Simulation summary

* trigonal Ti$_3$Mo$_3$CN$_5$ [P3m1, #156]: OFR2 computed energy band gap 0.00 eV
* rhombohedral NaTmSe$_2$ [R-3m, #166]: PBEsol+SOC near-Fermi-level density of states (DOS, window half-width ≈ 0.2 eV) 2.070 states/eV per atom, largest on-site spin moment 1.419 μ_B, largest orbital moment magnitude on any atom 2.493 μ_B
* distorted 1T-niobium(IV) telluride, +0.75% uniaxial strain along [010]: DFT (LDA) near-Fermi-level density of states (DOS, window half-width ≈ 0.2 eV) 0.414 states/eV per atom, strain energy per atom 0.406 meV/atom, longitudinal stress in uniaxial tension (+) or compression (−) 0.732 GPa
* orthorhombic Th$_4$N$_2$Bi$_2$SO [C222, #21], +1% biaxial strain in the (100) plane: DFT (r2SCAN) atomic volume 23.8 Å^3/atom
* monoclinic Ca$_3$RuO$_6$ [C2/m, #12], on the lattice of Ba3RuO6: hybrid DFT (HSE06) largest on-site spin moment 1.632 μ_B
* RbTl3I4 [Cmmm]: DFT-PBEsol ΔE$_f$ -0.96 eV/atom
* AgAu3Bi4O8 [R-3m]: MACE-MPA-0 (machine-learned potential) atomic volume 18.8 Å^3/atom
* monoclinic C$_2$H$_{10}$N$_2$OTe$_3$W [P2$_1$/c, #14]: DFT (LDA) harmonic mean of the directional hole effective masses 1.166 m_e
* orthorhombic Mo$_2$AsN [Pmm2, #25]: MACE-MPA-0 (machine-learned potential) min. optical phonon freq. at Γ (imag. as negative) 39.30 1/cm
* O1-nickel(IV) oxide [P-3m1, #164], -1.6% uniaxial strain along [1-100]: PBEsol0 computed energy band gap 3.50 eV
* cubic perovskite BaNbO$_3$ [Pm-3m, #221]: DFT (r2SCAN) lattice parameter along the a axis 4.100 angstrom, density ρ 6.705 g/cm³, mean nearest-neighbour distance 2.220 angstrom, smallest first-neighbour distance of niobium 2.050 angstrom, longest Nb bond length in the first coordination shell 2.050 angstrom; vs measured: a = 4.093 Å (perovskite, second of two samples, powder diffraction)
* NpPd2Ge2 [I4/mmm]: LDA+SOC near-Fermi-level density of states (DOS, window half-width ≈ 0.2 eV) 1.734 states/eV per atom, largest on-site spin moment 3.093 μ_B, largest orbital moment magnitude on any atom 3.535 μ_B
* rhombohedral Al$_6$Si$_5$ [R-3c, #167], +2% uniaxial strain along [0001], other dimensions held: MN12-SX m$_e$* 0.27 m_e
* cubic La$_6$C$_2$BiSb [Fm-3m, #225]: hybrid DFT (HSE06) K$_0$ 67 GPa
* monoclinic ordered Sn$_{0.25}$Si$_{0.75}$O$_2$ [C2, #5], +3% biaxial strain in the (001) plane: rigid-ion Morse (force field) (remark: doubtful: the cell's symmetry or starting geometry may have kept it from a lower structure) strain energy per atom 2.389 meV/atom
* γ′-TiCo$_3$, -0.75% uniaxial strain along [111]: DFT (r2SCAN) (remark: doubtful) atomic volume 11.5 Å^3/atom; vs measured: unstrained TiCo3 (Pm-3m): volume = 11.80 Å³/atom (diffraction)